formula  symmetry  system  experiment  functional  remark  result
HfRhGe  P-62m  -2% uniaxial strain along [0001]  -  r²SCAN  -  average strain perpendicular to the loading direction 0.809 %
LiInS2  Pna2_1  -  band gap 3.56 eV (295 K, optical transmittance)  PBE0@PBE  -  theoretical minimum direct band gap 4.021 eV
W3S5Se  -  ultrathin sheet, +2.25% uniaxial strain along the shortest lattice vector  -  HSE06@PBE  doubtful  ionization energy 5.65 eV
TiCoNiSi3  R3m  -2% biaxial strain parallel to (0001)  -  revTPSS  -  theoretical electronic band gap 0.00 eV
Zn5S3Se2  R3m  -  -  LDA  -  theoretical minimum direct band gap 1.589 eV
Co2PtNi  C2/m  +1.2% biaxial strain in the (001) plane  -  EAM (force field)  -  energy difference ΔE with respect to the unstrained lattice 1.851 meV per atom; average in-plane stress (tensile positive) 2.061 GPa
GeSc2Se2Te2  Imm2  -  -  PBEsol  -  D_calc 5.374 g/cm3; average nearest-neighbor distance 2.697 Å; a 5.604 Å; lattice parameter b 5.694 Å; c lattice constant 11.15 Å; avg. 1NN shell distance (Sc site) 2.785 Å
BaCaHf2O6  I-42m  at 1.5 GPa  -  r2SCAN+D3(BJ)-ATM  -  volume per atom 13.5 Å³/atom